We ran SevenNet-0 (machine-learned potential) on Mg2Hg2SeTe3 (Pm) and found that its enthalpy of formation is -0.6 eV/atom.
We ran DFT-r2SCAN on La3LuO6 (No. 8) and found that its Lu-site bond length averaged over the 7 nearest neighbours is 2.432 angstrom.
We ran SCAN on O3SnZr (No. 221) and found that its cell volume per atom is 14 Å^3/atom.
We ran DFT-PBEsol on TiGe2TaO6 (P4/mmm) and found that its computed bandgap is 0.0 eV.
When CuF4Sb (No. 65) is calculated with DFT (LDA), the enthalpy of formation is -1.8 eV/atom.
We ran optB88-vdW on BiSb3Se2Te4 (No. 160) (remark: doubtful: it includes the strain energy of another functional's geometry) and found that its enthalpy of formation is -0.2 eV/atom.
When ordered Sn0.25Si0.75C (No. 156) ((0001) plane strained biaxially by -3%) is calculated with DFT-PBEsol (remark: without LO-TO splitting), the highest phonon wavenumber at q = 0 (without LO–TO splitting) is 929 1/cm.
When a nanosheet of platinum ditelluride (uniaxial strain εxx = +2.25%, x ∥ shortest lattice vector) is calculated with PBE+SOC (remark: doubtful), the CBM effective mass is 0.21 m0.
When GaScO3 (R32) is calculated with RPBE (remark: doubtful), the hole conductivity effective mass (directional harmonic mean) is 1.397 m0.
When silver gallium telluride (No. 166) is calculated with DFT-PBEsol, the cell volume per atom is 24 Å^3/atom. In the lab, AgGaTe2 (I-42d) shows a volume of 29.51 Å³/atom (diffraction).
We ran DFT-r2SCAN on AlInGa6Sb8 (F-43m) (at 0.5 GPa) and found that its cell volume per atom is 29 Å^3/atom.
When La4N2Se3 (No. 58) (using the La4N2S3 cell parameters) is calculated with DFT-HSE06, the computed smallest valence-to-conduction band gap at the same k-point is 2.255 eV.
When MoVS4 (P-6m2) is calculated with r²SCAN+rVV10 (remark: doubtful: it includes the strain energy of another functional's geometry), the enthalpy of formation is -1.1 eV/atom.
When InGa2AlAs4 (P-4m2) (-1.2% uniaxial strain along [100]) is calculated with DFT-PBEsol, the hole conductivity effective mass (directional harmonic mean) is 0.073 m0, the E(ε) − E(0) is 1.089 meV per atom and the longitudinal stress in uniaxial tension (+) or compression (−) is -1.217 GPa.
We ran DFT-PBE on AlNa2O4V (No. 12) (magnetic moments reversed on every other (110) plane) and found that its cell volume per atom is 10 Å^3/atom.
We ran DFT-PBE on AgCo (No. 164) (using the CoCu cell parameters) and found that its Drude plasma frequency for light polarized along c is 5.889 eV, its direction-averaged ρλ is 8.125 10⁻¹⁶ Ω m², its basal-plane resistivity scaling figure of merit (ρ0λ) is 7.072 10⁻¹⁶ Ω m² and its product of resistivity and electron mean free path along the c direction is 11.57 10⁻¹⁶ Ω m².
When O6PbSrTi2 (No. 99) is calculated with DFT-PBEsol, the computed bandgap is 1.8 eV. When Pb0.5Sr0.5TiO3 (alloy) is measured, the optical gap is 3.55 eV (film).
When rutile tin dioxide (-0.75% uniaxial deformation along [100]) is calculated with SevenNet-l3i5 (machine-learned potential) (remark: without LO-TO splitting), the highest phonon wavenumber at q = 0 (without LO–TO splitting) is 726 1/cm. In the lab, unstrained SnO2 (rutile, P42/mnm) shows a highest zone-centre phonon of 782 cm⁻¹ (single crystal, B2g, Raman active).
We ran Stillinger-Weber (force field) on ordered CdS0.25Se0.25Te0.5 (No. 156) (P3m1-ordered, unlike-pair fraction 30%) and found that its bulk modulus K is 48 GPa.
When Ag2TaTi (No. 10) is calculated with DFT-PBEsol, the computed bandgap is 0.0 eV.
We ran DFT-PBEsol on C2MoTa (No. 123) (using the TaNbC2 cell parameters) and found that its ΘD (elastic) is 609.4 K.
When B3 zirconium carbide is calculated with r²SCAN+rVV10, the cell volume per atom is 16 Å^3/atom. When ZrC (Fm-3m) is measured, the volume is 12.98 Å³/atom (298 K, diffraction).
When BaCdF4 (No. 166) is calculated with DFT-PBEsol, the enthalpy of formation is -3.0 eV/atom.
We ran PBE+D3(BJ) on sinoite (disilicon dinitride oxide) (under biaxial strain of +2% in the (100) plane, other dimensions fixed) and found that its E(ε) − E(0) is 8.078 meV per atom and its average of the two in-plane principal stresses (tension taken as positive) is 5.546 GPa.